First-principles data

Calculations on As2 Ce1 K2 O6 (space group P-3m1) with r²SCAN shifted to the HSE06 gap yield a direct absorption onset at α = 1 μm⁻¹ of 3.24 eV, a computed energy difference ΔE (absorption onset minus band gap) of 0.21 eV, a direct absorption onset at α = 10 μm⁻¹ of 3.40 eV, a direct-transition absorption coefficient α(589 nm) of 0.00 per μm and a maximum theoretical PV efficiency for a 0.5-micrometer-thick absorber (direct absorption only) of 2.5 %.

Calculations on Mg6PtCu2 (space group Immm) with r²SCAN yield a platinum 5d density of states at the Fermi energy per eV per platinum atom of 0.19 and a copper 3d density of states at the Fermi energy per eV per copper atom of 0.061.

Calculations on Mn1 Rh6 Sc5 (space group Immm) with r²SCAN yield a second-order elastic constant C44 of 64.4 GPa, a second-order elastic constant C55 of 73.8 GPa and a second-order elastic constant C66 of 63.9 GPa.

With r²SCAN+rVV10, we obtain for C₄H₉Br₃FMnN (space group P2₁) a 2p-projected electron count per C site in the occupied bands of 2.8, a DOS-weighted average of E − E_VBM over occupied C 2p states of -5.80 eV, a 4p-projected electron count per Br site in the occupied bands of 5.6, a DOS-weighted average of E − E_VBM over occupied Br 4p states of -2.08 eV, a 2p-projected electron count per F site in the occupied bands of 5.4 and a DOS-weighted average of E − E_VBM over occupied F 2p states of -5.21 eV.

With r²SCAN, we obtain for C1 La6 N2 O3 (space group C2/m) an absorption cross section per unit volume of a small sphere in water from 400 to 700 nm of 13 μm²/μm³ and an absorption cross section per unit volume of a small sphere in water from 700 to 1350 nm of 27 μm²/μm³.

Calculations on Ag1 Pd4 Zn5 (space group P4/mmm) with r²SCAN yield a resistivity–mean free path product along the worst axis of 12.8 ×10⁻¹⁶ Ω m².

With r²SCAN+U shifted to the HSE06 gap, we obtain for Co1 Li1 O4 Rb2 (space group Fddd) a refractive index in the long-wavelength limit of 1.90, an ion-clamped dielectric constant of 3.61, a refractive index at 589 nm of 2.08, a zero-frequency electronic birefringence Δn(0) of 0.266, a birefringence at a wavelength of 589 nm of 0.412 and a direct absorption onset at α = 1 μm⁻¹ of 2.38 eV.

Calculations on Cl6 Mg1 Mn1 Rb2 (space group R-3m) with r²SCAN+U+rVV10 yield a largest sphere-integrated spin magnetic moment of 4.47 μB.

With r²SCAN, we obtain for C5 Nb1 Ta2 Ti2 (space group R3m) an interband ε_2 at 0.5 eV of 78, an interband ε_2 at 0.75 eV of 26, an interband ε_2 at 1 eV of 16, an interband ε_2 at 1.25 eV of 11, an interband ε_2 at 1.5 eV of 9.7 and an interband ε_2 at 2 eV of 9.0.

Calculations on O6 Sn1 Ta2 (space group C2/m) with r²SCAN yield an average volume per atom of 14.5 Å3/atom. Measurements on O6 Sn1 Ta2 (Cc) find a volume of 12.85 Å³/atom (diffraction).

With r²SCAN, we obtain for Ba2 Ca1 N4 W1 (space group Fddd) a m_e* (DOS) of 2.0 m_0, an effective density of states in the conduction band at room temperature of 7.1e+19 per cm³, an energy difference between the first and second conduction bands of 0.00 eV, a hole eff. mass of 1.6 m_0, a hole DOS effective mass of 2.3 m_0 and a valence band effective density of states N_v at room temperature of 8.7e+19 per cm³.

With r²SCAN, we obtain for Ca2 In1 O6 Rh1 (space group P2₁/c) a splitting between the top valence band and the next same-spin band of 0.03 eV.

With HSE06, we obtain for N2 Se1 Zr2 (space group P-3m1) a computed band gap of 1.14 eV.

Calculations on C₂₈H₂₂CuN₈O₆ (space group P-1) with r²SCAN+rVV10 yield a second-order elastic constant C44 of 8.9 GPa, a second-order elastic constant C55 of 21.1 GPa, a second-order elastic constant C66 of 11.8 GPa, a second-order elastic constant C14 of -4.0 GPa, a second-order elastic constant C15 of -22.8 GPa and a second-order elastic constant C16 of 17.3 GPa.

With r²SCAN, we obtain for ScFePt2 (space group P4/mmm) a NN Fe–Pt separation of 2.76 Å and a NN Sc–Pt separation of 2.76 Å.

With r²SCAN, we obtain for Ir2 W1 Zn1 (space group P4/mmm) a resistivity–mean free path product along the worst axis of 10.3 ×10⁻¹⁶ Ω m².